ordered Ge0.5Sn0.5O (No. 74)
functional: DFT (PBE)
remark: doubtful
hole mass (harmonic mean over directions): 1.277 m_e

ordered Hf0.8Ti0.2Se2, atomically thin sheet, +1% biaxial strain in its plane
functional: DFT (PBEsol)
ionization potential: 5.43 eV

In4N2PSb (No. 8), +2% biaxial strain in the (001) plane
functional: DFT-LDA
calculated band gap: 0.00 eV

Zn3In2S6 (P3m1), +2.25% uniaxial strain along [1-100]
functional: r2SCAN+D3(BJ)
volume: 21.4 Å³/atom
experiment: unstrained Zn3In2S6 (P3m1): volume = 22.29 Å³/atom (diffraction)

Ga5PAs2Sb2 (R3m)
functional: DFT (PBE)
formation energy: -0.24 eV/atom

rock-salt LuBi, +1.6% uniaxial strain along [111], other dimensions held
functional: WC
density of states within about 0.2 eV of the Fermi level: 0.151 states/eV per atom
mean Fermi velocity: 7.653 10⁵ m/s
energy relative to the unstrained cell: 2.210 meV/atom
uniaxial stress, positive in tension: 1.472 GPa

CrFePtNi (Pmm2), +0.75% biaxial strain in the (100) plane
functional: MACE-MPA-0 (machine-learned potential)
energy relative to the unstrained cell: 1.450 meV/atom
mean in-plane stress, positive in tension: 2.396 GPa

Ba3SeTe2 (No. 187), P-6m2 order with 19% unlike pairs
functional: DFT (PBEsol)
energy relative to the P-6m2 order with 38% unlike pairs: -11.02 meV/atom

Pd3Au3Ge2 (No. 166), at 4 GPa
functional: DFT (PBEsol)
density of states within about 0.2 eV of the Fermi level: 0.400 states/eV per atom

LaRe3Si2 (P6/mmm)
functional: SevenNet-l3i5 (machine-learned potential)
remark: doubtful: it relaxed to a cell whose proportions differ from the given one's by over 8%
lowest optical phonon at the zone centre (negative if imaginary): 30.21 cm⁻¹

PtPdNi2 (No. 8), spins ferromagnetic
functional: DFT-LDA
calculated band gap: 0.00 eV

ilmenite NaSbO3 (No. 148), -1% biaxial strain in the (0001) plane
functional: hybrid DFT (HSE06)
calculated band gap: 4.69 eV
experiment: unstrained NaSbO3 (ilmenite, R-3): band gap = 3.6 eV

ordered Ga0.5Al0.5Sb (No. 160), -1.5% uniaxial strain along [11-20]
functional: DFT (PBEsol)
remark: doubtful: the gap is so narrow that the bands may be inverted
electron effective mass: 0.03 m_e

SiO2 (Ima2)
functional: SCAN
calculated smallest direct gap: 6.613 eV
experiment: SiO2 (P42/mnm): optical gap = 8.75 eV (single crystal, 290 K, optical absorption threshold)

CoPd3 (No. 123)
functional: DFT (PBEsol)
volume: 13.8 Å³/atom

InGaAl4N6 (Cm), -2.25% uniaxial strain along [100]
functional: HSE06@PBE
calculated band gap: 3.67 eV